Computed values

| formula | symmetry | system | measured | method | remark | result |
|---|---|---|---|---|---|---|
| Si5Ge2Sn3 | Cm | +2% biaxial strain in the (001) plane | - | LDA | doubtful: the k-mesh, or the interpolation on it, may be too coarse | electronic DOS in a window of about ±0.2 eV centered on the Fermi energy 0.056 states/eV per atom |
| WNi | R-3m, No. 166 | - | - | GGA-PBE | - | electronic DOS in a window of about ±0.2 eV centered on the Fermi energy 1.086 states/eV per atom; avg. Fermi velocity vF 4.272 10⁵ m/s |
| Ti3VSi4 | Pm | at 20 GPa | - | GGA-PBEsol | - | electronic DOS in a window of about ±0.2 eV centered on the Fermi energy 0.475 states/eV per atom |
| RuNiGe2 | P4/mmm, No. 123 | [110]–[001] shear strain: +3.6% | - | GGA-PBE | - | electronic DOS in a window of about ±0.2 eV centered on the Fermi energy 0.545 states/eV per atom; avg. Fermi velocity vF 3.993 10⁵ m/s; E_strain 1.571 meV/atom; shear stress τ 1.093 GPa |
| ScN | Fm-3m | on the lattice of TiN | - | LDA | - | electronic DOS in a window of about ±0.2 eV centered on the Fermi energy 0.049 states/eV per atom; Voigt–Reuss–Hill shear modulus 254.5 GPa; Young's modulus (Voigt–Reuss–Hill average) 642.7 GPa; elastic stiffness coefficient c11 964.0 GPa; elastic stiffness coefficient c12 194.7 GPa; elastic stiffness coefficient c44 191.9 GPa |
| zinc arsenide | Pn-3m, No. 224 | - | - | LDA | - | electronic DOS in a window of about ±0.2 eV centered on the Fermi energy 0.223 states/eV per atom |
| nickel | I4/mmm, No. 139 | - | Ni (Fm-3m): ordered moment 0.6 μB (for Ni, reduced to saturation at 0 K) | LDA | - | electronic DOS in a window of about ±0.2 eV centered on the Fermi energy 1.596 states/eV per atom; avg. Fermi velocity vF 2.950 10⁵ m/s; spin polarization P close to the Fermi level -53.58 %; largest local spin magnetic moment μ_spin 0.545 μ_B |
| MoReSe3S | - | 2D form | - | LDA | - | electronic DOS in a window of about ±0.2 eV centered on the Fermi energy 0.450 states/eV per atom |